Compound & Space group & System & Theory & Average volume per atom [Å³ per atom] & measured \\
\hline
Ga5P2As2Sb & Imm2 & - & SevenNet-l3i5+D3(BJ) (machine-learned potential) & 22.7 & - \\
ThFe₄Al₈ & I4/mmm & - & PET-OMat-S (machine-learned potential) & 15.0 & - \\
Pb4C3Ge & P3m1 & - & LDA & 19.7 & - \\
RbAgF₃ & Pm3̄m & - & SevenNet-0 (machine-learned potential) & 17.4 & RbAgF3 (I4/mcm): volume 16.94 Å³/atom (diffraction) \\
CuSn₂ZnO₄ & P4mm & at 1 GPa & PBE+D3(BJ) & 14.1 & - \\
ZrO₂ & Pbca & - & PBEsol & 13.2 & ZrO2 (P21/c): volume 11.72 Å³/atom (diffraction) \\
ZrSnS3Se & P3m1 & - & PET-OMAD-S+D3(BJ) (machine-learned potential) & 21.5 & - \\
SrCaGaTaO₆ & I4̄ & - & MACE-MPA-0 (machine-learned potential) & 12.3 & - \\
willemite-II Si₃N₄ & - & - & r²SCAN+rVV10 & 9.5 & Si3N4 (P63/m): volume 10.39 Å³/atom (150 K, diffraction) \\
AgLuO₂ & I4₁/amd & - & r2SCAN & 13.7 & - \\
Ge₅Sn₃ & P3m1 & -3% biaxial strain in the (11-20) plane & PET-OMat-S (machine-learned potential) & 27.4 & - \\
SnPbZrNbO₆ & P4mm & at 5 GPa & r2SCAN & 13.7 & - \\
Zr₁₁VO₂₄ & Pmm2 & - & CHGNet 0.3.0 (machine-learned potential) & 11.6 & - \\
Zr₃GeO₈ & I4̄2m & - & LDA & 10.6 & volume 10.91 Å³/atom (diffraction) \\
InGaSe2 & R3m & -0.8% biaxial strain in the (0001) plane & LDA & 25.5 & - \\
GaAlBi2 & R3m & - & SevenNet-l3i5 (machine-learned potential) & 33.7 & - \\